DFT results

| Compound | Space group | System | experimental value | Method | Remark | Result |
|---|---|---|---|---|---|---|
| TiPdSi | F-43m | - | - | HSE06 | - | calculated Eg (direct) 2.110 eV |
| CaPbNb2O6 | Amm2 | -4.5% uniaxial strain along [100] | - | PBEsol | doubtful | longest Ca–neighbour distance in the first coordination sphere 3.080 Å |
| rock-salt TiC | - | at 2.5 GPa | TiC (Fm-3m) at ambient pressure: volume 10.13 Å³/atom (diffraction) | GFN1-xTB (tight binding) | - | cell volume per atom 9.7 A^3/atom |
| Zr2Si | I4/mcm | - | - | LDA | - | electronic DOS in a window of about ±0.2 eV centered on the Fermi energy 0.537 states/eV per atom |
| LaFeO3 | R3m | - | LaFeO3 (Pnma): formation enthalpy -1374 kJ/mol (298 K) | r2SCAN | - | formation energy -2.77 eV atom⁻¹ |
| LaFe2As2 | P3221 | - | - | PBE | - | highest spin moment of any atom 1.730 μB |
| CdZnSe2 | P3m1 | - | - | PET-OMAD-S (machine-learned potential) | - | Voigt–Reuss–Hill shear modulus 19.92 GPa; E_VRH 53.35 GPa; elastic stiffness c11 80.34 GPa; elastic stiffness c12 43.21 GPa; elastic stiffness c13 37.84 GPa; elastic stiffness c33 101.2 GPa |
| NaLiHgTe2 | P-4m2 | - | - | r2SCAN | - | CBM effective mass 0.12 m_e |